PET-MAD-S 1.6 (machine-learned potential) predicts that SnAgPd$_2$ (space group Fm$\bar{3}$m) has a mean atomic volume of 17.0 Å³/atom.
PET-OMat-S (machine-learned potential) predicts that PdCoHf$_2$ (space group Amm2) has a mean atomic volume of 17.3 Å³/atom.
DFT (r2SCAN) gives Ti$_2$ZrHfGe$_2$ (space group P2$_1$/m) (superlattice with 2/2 periodicity) a mean atomic volume of 17.9 Å³/atom.
B1WC predicts that Mg$_2$SeS (space group Pca2$_1$) (superlattice with 2/2 periodicity) has a mean atomic volume of 24.0 Å³/atom.
DFT-PBEsol gives chalcopyrite-type CuPN$_2$ a mean atomic volume of 9.5 Å³/atom.
DFT-PBEsol predicts that MnFe6Pt (space group Pmm2) has a mean atomic volume of 11.7 Å³/atom.
SevenNet-0 (machine-learned potential) predicts that Ti2Co2Ni2GaAl (space group P-4m2) has a mean atomic volume of 12.6 Å³/atom.
DFT-PBEsol predicts that Ba2ZrNbO6 (space group Pmma) (2 + 2 superlattice) has a mean atomic volume of 14.1 Å³/atom.
vdW-DF3-opt1 gives CaSrGe$_2$N$_2$ (space group P2$_1$/m) (superlattice with 2/2 periodicity) a mean atomic volume of 16.9 Å³/atom.
DFT-PBEsol predicts that Ga$_3$AgAsPSe$_2$ (space group Pmm2) (superlattice with 3/3 periodicity) has a mean atomic volume of 22.8 Å³/atom.
PET-OMat-S (machine-learned potential) predicts that SnNiCaGe$_2$ (space group I4mm) has a mean atomic volume of 20.5 Å³/atom.
DFT-PBEsol gives WVTa$_4$ (space group Pmmm) (superlattice with 1/1 periodicity) a mean atomic volume of 16.6 Å³/atom.
DFT-PBEsol predicts that FeAuGa2 (space group Pmma) has a mean atomic volume of 14.6 Å³/atom.
DFT (r2SCAN) predicts that Ta2Si (space group I4/mcm) has a mean atomic volume of 16.0 Å³/atom.
DFT (r2SCAN) gives kotulskite (PdTe) a mean atomic volume of 21.8 Å³/atom. Experimentally, it has a volume of 21.17 Å³/atom (diffraction).
DFT (r2SCAN) predicts that W$_4$BC (space group Pca2$_1$) (superlattice with 2/2 periodicity) has a mean atomic volume of 12.8 Å³/atom.
PET-OMat-S (machine-learned potential) predicts that B$_4$SbAsP$_2$ (space group Pm) (superlattice with 1/1 periodicity) has a mean atomic volume of 13.8 Å³/atom.
DFT-PBEsol gives CuNiNa$_2$As$_2$ (space group P$\bar{6}$m2) a mean atomic volume of 19.7 Å³/atom.
vdW-DF3-opt1 predicts that omega-Mo has a mean atomic volume of 15.8 Å³/atom. When Mo (Im-3m) is measured, the volume is 15.57 Å³/atom (diffraction).
hybrid DFT (HSE06) gives SnGaBaH (space group P3m1) a mean atomic volume of 24.2 Å³/atom.
SevenNet-l3i5 (machine-learned potential) predicts that FeCo2Ir2ZnGa2 (space group P4mm) (1 + 1 superlattice) has a mean atomic volume of 12.9 Å³/atom.
hybrid DFT (HSE06) predicts that RuPd (space group P$\bar{3}$m1) (superlattice with 4/4 periodicity) has a mean atomic volume of 14.0 Å³/atom.
PET-OMat-S (machine-learned potential) gives ZnMgPN$_3$ (space group Cm) (superlattice with 1/1 periodicity) a mean atomic volume of 10.9 Å³/atom.
PBEsol+U gives Cd$_4$SeTe$_3$ (space group R3m) a mean atomic volume of 32.8 Å³/atom.
DFT-PBEsol gives Zn$_2$CoMn (space group P4/mmm) a mean atomic volume of 12.2 Å³/atom.
DFT-PBEsol predicts that Zr4TaWAu2 (space group P4/mmm) (1 + 1 superlattice) has a mean atomic volume of 19.1 Å³/atom.
r2SCAN+D3(BJ) gives PtSeS (space group P3m1) a mean atomic volume of 19.6 Å³/atom.
DFT (r2SCAN) gives VCo3 (space group Pm-3m) a mean atomic volume of 10.5 Å³/atom. Experimentally, VCo3 (P6/mmm) has a volume of 11.21 Å³/atom (diffraction).
PET-MAD-S 1.6 (machine-learned potential) predicts that AuIn2 (space group I4/mcm) has a mean atomic volume of 22.4 Å³/atom. In experiments on AuIn2 (Fm-3m), the volume is 22.91 Å³/atom (diffraction).
PET-MAD-S 1.6 (machine-learned potential) gives ZnCN$_2$ (space group R$\bar{3}$m) a mean atomic volume of 10.6 Å³/atom. In the lab, ZnCN2 (I-42d) shows a volume of 13.16 Å³/atom (293 K, diffraction).
DFT-PBEsol gives AuCO$_3$ (space group R$\bar{3}$c) a mean atomic volume of 11.6 Å³/atom.
MACE-MPA-0 (machine-learned potential) predicts that CuAgSc$_2$ (space group Cmcm) has a mean atomic volume of 18.9 Å³/atom.